First-principles data

With r2SCAN, we obtain for Ba2BiTaO6 (R-3) (-0.8% uniaxial strain along [11-20]) (remark: doubtful: the cells may differ in a second way, such as a distortion that only some of them made, so their differences needn't come from the stated change) a me* of 0.49 m_0. With r2SCAN, we obtain for monoclinic Cu5Sn2S7 (#5) a calculated bandgap of 0.00 eV. When Cu5Sn2S7 (C2) is measured, the optical gap is 1.45 eV (film, 298 K, slight Cu2-xS impurity, Tauc plot). Calculations on ZrMnPt2 (Pmmm) with r2SCAN (remark: not the ground state) yield a D(E) averaged from about 0.4 eV below to about 0.4 eV above EF of 0.790 states/eV per atom and a maximum site-projected spin moment of 3.646 Bohr magnetons. With rMS-RPBEl, we obtain for tetragonal GaFeCr2N (#123) a D(E) averaged from about 0.2 eV below to about 0.2 eV above EF of 0.620 states/eV per atom, a DOS spin polarization near EF of -31.06 % and a maximum site-projected spin moment of 1.911 Bohr magnetons. With HSE06+D3, we obtain for rhombohedral CH6F6N3P (#166) a cell volume per atom of 9.3 A^3/atom. In the lab, it shows a volume of 9.95 Å³/atom (diffraction). Calculations on monoclinic TiZrThO6 (#8) (-1.6% [100] uniaxial strain) with DD-RSH-CAM+SOC yield a calculated bandgap of 6.38 eV. Calculations on monoclinic Al5Ag3 (#8) (+2% biaxial (001) strain at constant perpendicular cell length) with r2SCAN yield a ⟨dNN⟩ of 2.778 Å, a shortest center-to-vertex distance in the Ag coordination polyhedron of 2.745 Å and a largest Ag–ligand distance in the first coordination shell of 2.985 Å. Calculations on cubic CrInCs2I6 (#225) with r2SCAN50 (remark: not the ground state) yield a cell volume per atom of 43.3 A^3/atom.